Computed values

Within PBEsol, B11 AgTi (P4/nmm) is found to have a lowest optical phonon at the zone centre (negative if imaginary) of 96.15 cm⁻¹.

Within HSE06, tetragonal NiRhTi2 (P4/mmm) (cell parameters taken from Sc2RhNi) is found to have a lowest optical phonon at the zone centre (negative if imaginary) of -89.40 cm⁻¹.

tetragonal AgY2O2 (I4/mmm) was studied in r2SCAN+D3(BJ), where its calculated band gap equals 0.0 eV.

Within r2SCAN, cubic PdSe2 (palladium diselenide) (Pa-3) (pressure: 16 GPa) is found to have a volume of 18 Å³ per atom. Measurements on PdSe2 (Pbca) at ambient pressure find a volume of 21.20 Å³/atom (diffraction).

Within PBEsol, orthorhombic SiC (silicon carbide) (I212121) is found to have a shear modulus (Hill average) of 116.9 GPa, a Young's modulus (Hill average) of 291.5 GPa, a Poisson's ratio (Hill average) of 0.247, a Vickers hardness (empirical estimate) of 17.65 GPa, a longitudinal speed of sound in a polycrystal of 10.64 km/s and a transverse speed of sound in a polycrystal of 6.172 km/s. In the lab, SiC (4H, P63mc) shows a Poisson's ratio of 0.14. In the lab, SiC (phase not stated) shows a shear modulus of 168.3 GPa (298 K, sample density 3.128 g/cm3), a Knoop hardness of 2480 kgf/mm² (nominal value), a longitudinal speed of sound of 12.18 km/s (ceramic, SiC-B grade, density 3.23 g/cm3) and a transverse speed of sound of 7.52 km/s (ceramic, 293 K, sintered). In the lab, SiC (α, P63mc) shows a Young's modulus of 466 GPa (ceramic, sintered, Hexoloy).

Within PBEsol, MgGeN2 (I-42d) is found to have a static dielectric constant of 9.

Within r2SCAN, rhombohedral AuLuTe2 (R-3m) is found to have a hole mass (harmonic mean over directions) of 0.298 m_e.

Within HISS+SOC, ZnAu2Al (P4/mmm) is found to have a density of states within about 0.2 eV of the Fermi level of 0.174 states/eV per atom and a mean Fermi velocity of 14.06 10⁵ m/s.